Simulation summary

rhombohedral Sb2Se2Te [R3m, No. 160], nanosheet, 2 layers thick by r2SCAN+rVV10 (remark: doubtful) => VBM depth below vacuum 5.61 eV
hexagonal InMnO3 [P6_3/mmc, No. 194], Sn_Mn, 25% Sn doping by LDA (remark: not the ground state; doubtful) => N(E) within ~0.4 eV of E_F 0.195 states/eV per atom, spin polarization ratio near the Fermi energy 1.07 %
H2MnO2, neutral O vacancy in a sheet, 35-atom cell, from the pure elements by PBEsol (remark: not the ground state) => formation energy E_f 3.46 eV
monoclinic ordered Sn0.5Ge0.5S [Cm, No. 8] by LDA => average volume per atom 21.0 A^3/atom
pyrite-type rhodium ditelluride(001) surface, 12.9 Å slab by PBEsol => surface energy per unit area 0.58 J m-2
orthorhombic sodium selenate [Fddd, No. 70] by WC => average electron effective mass 0.55 m₀
cubic K2PtBr6 [Fm-3m], (111) surface, 5.8 Å film by HSE06@PBE => computed lowest direct band-gap energy E_dir 2.670 eV
2H-silicon carbide [P6_3mc, No. 186], Cl_C, site fraction 1/18 by r2SCAN => substitution energy 7.50 eV
rhombohedral BGaP2 [R3m, No. 160] by LDA => computed band gap 0.38 eV
rhombohedral C2SiTa(11-20) surface [R3m, No. 160], 9.6 Å slab by PBE => work function Φ 4.00 eV
rhombohedral CHfNNb(11-20) surface [R3m, No. 160], 9.5 Å slab by r2SCAN => work function Φ 3.24 eV
monoclinic rhodium silicide [P2_1/c, No. 14] by PBE => lattice parameter a 4.623 Å, lattice parameter b 4.607 Å, c-axis lattice parameter 5.636 Å, ρ 8.003 g/cm^3, mean nearest-neighbour distance 2.426 Å, ∠(a, c) of the conventional cell 115.1 degrees; vs observed: a = 4.589, b = 4.573, c = 5.524 Å (powder, on the paper's own axes); RhSi (cubic, P213): density 8.513 g/cm³
Y2TiNiO6 [P21/c] by RPBE (remark: doubtful) => hole effective mass (harmonic mean over directions) 1.178 m₀
silver chloride, slab model of the (110) surface, thickness ~10 Å, Cu replacing the outermost Ag atoms by HSE06 => computed band gap 2.16 eV
trigonal K3NbO9Ta2 [P-3m1, No. 164], neutral Vac_O (next to 2 Ta), supercell size: 30 atoms, reference: pure elements by LDA (remark: doubtful: it includes the strain energy of another functional's geometry) => formation energy E_f 6.21 eV
GST124, nanosheet by HSE06@PBE (remark: doubtful: the step to a band edge, which was taken from another method's bands, may not hold here) => electron affinity 4.08 eV
ordered Ga0.25Al0.75, slab model of the (100) surface, t_film ≈ 13 Å, surface ∥ parent {211}_cubic, outermost Ga → Ge by PBEsol => work function Φ 4.51 eV
cubic Al2LiRh [Fm-3m, No. 225] by r2SCAN => lattice parameter a 5.991 Å; vs observed: a = 5.977 Å (diffraction)
2H delafossite CuGaO2(10-10) surface, 10.5 Å slab by PBE => VBM depth below vacuum 5.09 eV
TaW, slab model of the (100) surface, thickness ~11 Å, Nb replacing the outermost W atoms by PBEsol => N(E) within ~0.2 eV of E_F 1.161 states/eV per atom
MgCdO2 [P4/mmm] by PET-OMat-S (machine-learned potential) => average volume per atom 12.0 A^3/atom
In3Se2S [Cm] by PET-MAD-S 1.6+D3(BJ) (machine-learned potential) => Hill-averaged shear modulus G_H 16.14 GPa, E_VRH 41.22 GPa, VRH Poisson's ratio 0.277
HfSn2S5Se [P3m1], P substituting for Se, 1 in 4 by r2SCAN (remark: doubtful: it includes the strain energy of another functional's geometry) => substitution energy 1.95 eV
half-Heusler CoSbV, Ta_V, site fraction 1/8 by SCAN (remark: doubtful) => N(E) within ~0.4 eV of E_F 0.757 states/eV per atom, spin polarization ratio near the Fermi energy 92.85 %